1. Au2 Cd2 La1 [No. 139], in the LaAu$_{2}$Zn$_{2}$ lattice: WC theoretical band gap 0.00 eV
2. C$_{20}$H$_{20}$S$_{2}$ [No. 2]: r2SCAN0 theoretical band gap 4.31 eV
3. Mn1 Se5 Ta1 [No. 11], ↑↓↑↓ spin stacking of (010) planes: LDA (remark: doubtful: it includes the strain energy of another functional's geometry) energy relative to the ferromagnetic start -36.49 meV per Mn atom
4. Ga1 N3 Sc2 [No. 63], Cmcm-ordered, unlike-pair fraction 44%: PET-MAD-S 1.6 (machine-learned potential) energy relative to the Amm2 order -18.00 meV/atom
5. Al3 Pt4 Ti1 [No. 123]: BLYP (remark: doubtful: it includes the strain energy of another functional's geometry) formation energy -0.92 eV per atom
6. rutile vanadium dioxide, FM configuration: r²SCAN volume 9.8 Å³ per atom [observed: VO2 (P42/mnm): volume 9.77 Å³/atom (diffraction)]
7. Cs2 H1 I1 [No. 127], under biaxial strain of +1% in the (001) plane, other dimensions fixed: GGA-PBEsol hole mass (harmonic mean over directions) 2.923 m_e, energy relative to the unstrained cell 0.494 meV/atom, mean in-plane stress, positive in tension 0.235 GPa
8. Ba3 Ge1 Te4 [No. 123]: GGA-PBEsol hole mass (harmonic mean over directions) 0.414 m_e, median energy of the optical transitions 2.753 eV
9. B2 In1 P2 Sb1 [No. 156], in the GaB$_{2}$P$_{2}$Sb lattice: r²SCAN mean distance to the nearest neighbour 2.106 Å, mean distance from the In site to its 4 nearest neighbours 2.390 Å
10. CO2 [R-3c], at 1 GPa: r2SCAN+D3(BJ) volume 12.8 Å³ per atom [observed: CO2 (Pa-3) at ambient pressure: volume 14.82 Å³/atom (150 K, diffraction)]
11. Y12AlSn3 [P4/mmm], +2.25% shear strain between [110] and [001]: r²SCAN density of states within about 0.4 eV of the Fermi level 1.269 states/eV per atom, energy relative to the unstrained cell 1.498 meV/atom, shear stress 0.750 GPa
12. Na2 S4 Si1 Zn1 [No. 82], P = 2 GPa: HSE theoretical band gap 4.55 eV